Computed values

WC run on Pt3NiGeSi3 (Pm) (remark: doubtful: it includes the strain energy of another functional's geometry) finished: enthalpy of formation = -0.61 eV atom⁻¹
PET-OMAD-S (machine-learned potential) run on KC (Immm, orthorhombic) finished: G_Hill = 6.65 GPa, Young's modulus E in the Hill approximation = 17.88 GPa, ΔE relative to I41/acd = 2.680 meV/atom, VRH Poisson's ratio = 0.344, polycrystalline longitudinal elastic wave velocity v_l = 4.101 km/s, v_t (polycrystal) = 1.997 km/s
PBE run on Ga6NP3Sb2 (P3m1, trigonal) finished: calculated E_g = 0.00 eV
Stillinger-Weber (force field) run on zinc-blende CdS (F-43m), +1% uniaxial strain along [111] finished: strain-induced change in total energy = 0.857 meV/atom, uniaxial stress (tension positive) = 1.105 GPa
PBEsol run on Ge3Si (P3m1, trigonal) finished: minimum optical phonon frequency ω_min at the Γ point (imaginary modes negative) = 52.70 cm⁻¹
PBEsol run on α-silicon nitride, biaxially strained by -3.6% in the (0001) plane, cell otherwise fixed finished: minimum optical phonon frequency ω_min at the Γ point (imaginary modes negative) = 178.9 cm⁻¹, mean high-frequency relative permittivity = 4.277 [experiment: unstrained Si3N4 (amorphous): electronic permittivity 3.8]
PBEsol run on Pb2ZrTiO6 (PZT 50/50) (Imm2, orthorhombic) (remark: doubtful: the cell's symmetry or starting geometry may have kept it from a lower structure) finished: effective mass of electrons = 0.82 m_0
PET-OMat-S (machine-learned potential) run on thortveitite-type magnesium pyroarsenate (C2/m, monoclinic), under biaxial strain of -3% in the (010) plane (remark: without LO-TO splitting) finished: highest optical phonon frequency at Γ = 976 cm⁻¹ [experiment: unstrained Mg2As2O7 (C2/m): highest zone-centre phonon 1006 cm⁻¹ (powder, highest infrared absorption maximum)]
PBE+D3(BJ) run on W2SSe3 (P3m1) finished: calculated E_g = 0.80 eV
PBEsol run on Rb2GeSe3 (C2/m), +3% biaxial strain in the (001) plane finished: maximum first-shell Ge–neighbour separation r_max = 2.442 Å, strain component in the direction normal to (001) = -1.734 %
PBE run on CoAgAlAs (Pm, monoclinic), under biaxial strain of -2.25% in the (001) plane finished: maximum first-shell Ag–neighbour separation r_max = 3.103 Å, strain component in the direction normal to (001) = 2.493 %
PBEsol run on Hf2SnSiO8 (I-4m2, tetragonal) finished: hole conductivity effective mass (directional harmonic mean) = 3.506 m_0